cubic Cs2CuTlF6 (space group Fm-3m, no. 225), using the Rb2CuTlF6 cell parameters
functional: PBEsol+DMFT
calculated band gap: 0.00 eV

NbCuCo (space group P63/mmc)
functional: r²SCAN
atomic volume: 13.2 Å³ per atom

LiNbPt2 (space group P4/mmm), +2% biaxial strain in the (001) plane
functional: r²SCAN
atomic volume: 14.7 Å³ per atom

tetragonal MgHfZrAg (space group P4mm, no. 99)
functional: HSE06
remark: doubtful: it includes the strain energy of another functional's geometry
formation energy: -0.12 eV per atom

NaZnSeH (space group R-3m)
functional: PBEsol
directionally averaged hole effective mass (harmonic mean): 0.574 m_0

trigonal NiSb4Te7 (space group P-3m1, no. 164), at 6 GPa
functional: PBEsol+DMFT
largest persistent d-electron local moment in the paramagnet: 0.413 Bohr magnetons
maximum instantaneous local moment of a d shell: 0.997 Bohr magnetons
quasiparticle mass enhancement 1/Z: 1.490

cubic TaNbCo4 (space group F-43m, no. 216)
functional: MACE-MPA-0 (machine-learned potential)
atomic volume: 12.8 Å³ per atom

monoclinic SnGeSTe (space group Pm, no. 6), under uniaxial strain of +3% in the [010] direction
functional: r2SCAN+rVV10
directionally averaged hole effective mass (harmonic mean): 0.229 m_0
strain energy Es: 3.748 meV per atom
axial stress under uniaxial loading (tensile positive): 1.515 GPa

trirutile-type MgTa2O6, under biaxial strain of -3% in the (001) plane
functional: PBEsol
atomic volume: 10.9 Å³ per atom
observed: unstrained MgTa2O6 (P42/mnm): volume 11.38 Å³/atom (diffraction)

hexagonal ScHf3C2Te2 (space group P-6m2, no. 187)
functional: PET-MAD-S 1.6 (machine-learned potential)
formation energy: -1.02 eV per atom

orthorhombic Y3Ga7 (space group Cmmm, no. 65)
functional: r²SCAN
formation energy: -0.57 eV per atom

phi-AgIn2 (space group I4/mcm), -1.5% uniaxial strain along [001]
functional: LDA
electronic density of states near the Fermi level (within about 0.2 eV): 0.387 states/eV per atom

WIr2Co (space group Ama2)
functional: WC
remark: doubtful: it includes the strain energy of another functional's geometry
total-energy difference E − E_Amm2: 4.18 meV per atom

tetragonal FeCoAl (space group I4mm, no. 107), using the FeCoGa cell parameters
functional: PBEsol
magnetic moment per atom: 1.10 Bohr magnetons per atom

monoclinic TiTaSnS6 (space group Cm, no. 8)
functional: rVV10
atomic volume: 21.4 Å³ per atom

RuOCl2 (space group Immm), at 2 GPa
functional: rVV10
atomic volume: 17.7 Å³ per atom